rhombohedral ordered Sn0.5Ge0.5Se (R-3m) (+1% uniaxial strain along [11-20]) was studied in HSE, where its calculated band-gap energy equals 0.0 eV. Within HSE, tetragonal Sn3Cu2In2 (I4/mmm) (on the lattice of In2Au2Sn3) is found to have a calculated band-gap energy of 0.0 eV. Within HSE, MgLa3O (Pm-3m) (at 1 GPa) is found to have a calculated band-gap energy of 0.0 eV. Within GW (G₀W₀@r²SCAN), tungsten bronze Nb5LaK2O15 (-3.6% biaxial strain in the (001) plane) is found to have a calculated band-gap energy of 3.2 eV. AgMnTe2 (Cm) was studied in HSE, where its calculated band-gap energy equals 0.0 eV. Within r²SCAN, tetragonal Rh3Hf2 (I4/mmm) is found to have a calculated band-gap energy of 0.0 eV. CuPt-ordered InAs0.5Sb0.5 (R3m) (at 2 GPa) was studied in HSE, where its calculated band-gap energy equals 0.0 eV. In experiments on InAs0.5Sb0.5 (alloy, zinc blende, F-43m), the band gap is 0.11 eV (film, 5 K, magneto-infrared transmission). Within HSE, tetragonal Tl2NiNaF6 (I4/mmm) (on the lattice of NaPdTl2F6) is found to have a calculated band-gap energy of 1.8 eV. Within revTPSS, PtCu3Al6 (P3m1) (+1.2% biaxial strain in the (0001) plane) is found to have a calculated band-gap energy of 0.0 eV. monoclinic Sn3Mg2O8 (C2/m) (on the lattice of Mg2Ru3O8) was studied in HSE, where its calculated band-gap energy equals 4.9 eV. triclinic ordered Ta1.5Nb0.5SnO6 (P1) was studied in GGA-PBEsol, where its calculated band-gap energy equals 2.0 eV. tetragonal Al2Au5Ca2 (P4/mmm) (+1% biaxial strain in the (100) plane) was studied in SG4, where its calculated band-gap energy equals 0.0 eV. Within HISS, Ir4SiGe (Pmn21) (+1.8% shear strain between [100] and [001]) is found to have a calculated band-gap energy of 0.0 eV. Within HSE, cubic Mn3Si (Pm-3n) (at 2 GPa) is found to have a calculated band-gap energy of 0.0 eV. In the lab, Mn3Si (Fm-3m) at ambient pressure shows a band gap of 0 eV (a metal, no gap). Within GGA-PBEsol, tetragonal ordered Zr0.5Ti0.5O2 (I41md) (at 3 GPa) is found to have a calculated band-gap energy of 2.4 eV. In experiments on Zr0.5Ti0.5O2 (alloy, Pbcn) at ambient pressure, the band gap is 3.65 eV (diffuse reflectance at room temperature). Within vdW-DF2, FeCu3C6N6 (P-31m) (-1.5% biaxial strain in the (11-20) plane) is found to have a calculated band-gap energy of 0.0 eV. Ag2HgGeSe3Te (Cm) was studied in HSE, where its calculated band-gap energy equals 0.4 eV. monoclinic ordered Mg0.2Cd0.8S0.6Te0.1Se0.3 (Pm) (at 2 GPa) was studied in HSEsol, where its calculated band-gap energy equals 1.6 eV. Ru3GaGe2 (P6/mmm) (P6/mmm order with 30% unlike pairs) was studied in HSE, where its calculated band-gap energy equals 0.0 eV. Within HSE, tetragonal BiScZn (P4/nmm) is found to have a calculated band-gap energy of 0.0 eV. Within B1WC, TiSn3S7Se (R3m) is found to have a calculated band-gap energy of 1.3 eV. MnHgBr2 (C2/m) was studied in HSE, where its calculated band-gap energy equals 2.7 eV. Within GW (G₀W₀@r²SCAN), orthorhombic NbBi3O7 (C2221) (+2.4% biaxial strain in the (010) plane) is found to have a calculated band-gap energy of 2.9 eV. Within r²SCAN, orthorhombic Al2Ni3Co (Pmmm) (spins up-up-down) is found to have a calculated band-gap energy of 0.0 eV. Within HSE, Li2CaAsP (Fmm2) (Fmm2 order) (remark: doubtful) is found to have a calculated band-gap energy of 0.2 eV. Within r²SCAN, trigonal LuLaO3 (P3m1) (+0.8% biaxial strain in the (11-20) plane) is found to have a calculated band-gap energy of 4.5 eV. As measured, unstrained LuLaO3 (perovskite, Pnma) has an optical gap of 5.6 eV. Within HSE12s, orthorhombic ordered Ga0.8Al0.2P0.4As0.6 (Imm2) (+2.4% biaxial strain in the (010) plane) is found to have a calculated band-gap energy of 1.7 eV. Within HLE17, BaAuP (P-6m2) (+1% uniaxial strain along [0001]) is found to have a calculated band-gap energy of 0.0 eV. rhombohedral La2GeBr2 (R-3m) was studied in DFT-LDA, where its calculated band-gap energy equals 0.4 eV. Within HSE, monoclinic ordered Al2Te0.5Se2.5 (C2) is found to have a calculated band-gap energy of 1.7 eV. Ba2PbS3 (P-3m1) (on the lattice of Ba2CaS3) was studied in DD-r²SCANH, where its calculated band-gap energy equals 3.2 eV. monoclinic Pd2BaS4 (P21/m) (+1.6% biaxial strain in the (001) plane) was studied in HSE, where its calculated band-gap energy equals 1.8 eV.